Simulation summary

| Formula | Symmetry | Case | expt. | Theory | Longitudinal sound speed in the polycrystalline material [km s⁻¹] | Aggregate shear-wave velocity V$_S$ [km s⁻¹] | Elastic Debye temperature θ$_D$ [K] |
|---|---|---|---|---|---|---|---|
| AsGa | Pa$\bar{3}$, No. 205 | in the unit cell of InAs | unstrained AsGa (F-43m): longitudinal speed of sound 5.09 km/s (298 K), transverse speed of sound 3.35 km/s (single crystal, 300 K, piezoelectrically active shear mode); unstrained AsGa (zincblende, F-43m): Debye temperature 346 K (from elastic constants) | PET-OMat-S (machine-learned potential) | 3.298 | 2.318 | 249.8 |
| La3Al | Pm-3m | - | Debye temperature 160 K (single crystal, calorimetric, T^3 term of the low-temperature heat capacity in 5 T) | MACE-MPA-0 (machine-learned potential) | 3.379 | 2.003 | 210.5 |
| NSc | F$\bar{4}$3m, No. 216 | in the unit cell of InN | unstrained NSc (Fm-3m): Debye temperature 721 K | MACE-MPA-0 (machine-learned potential) | 6.865 | 3.561 | 468.9 |
| GeRu | Pm$\bar{3}$m, No. 221 | - | - | r2SCAN | 5.723 | 2.739 | 383.7 |
| As$_2$GeZn | R3m, No. 160 | - | As2GeZn (I-42d): transverse speed of sound 2.73 km/s, Debye temperature 263 K (from elastic constants) | LDA | 4.511 | 2.374 | 282.1 |
| Ti4C3N | Pm-3m | - | - | GFN1-xTB (tight binding) | 9.283 | 5.127 | 798.5 |
| antiperovskite Cr$_3$GaN | - | - | - | MACE-MPA-0 (machine-learned potential) | 6.609 | 3.251 | 486.0 |
| NaCl-type SeSn | - | - | SeSn (Pnma): transverse speed of sound 1250 m/s (ultrasonic pulse echo); SeSn (phase not stated): Debye temperature 210 K (80 K); SeSn (α, Pnma): longitudinal speed of sound 2717 m/s, or 2.717 km/s | PBE | 3.866 | 2.244 | 245.1 |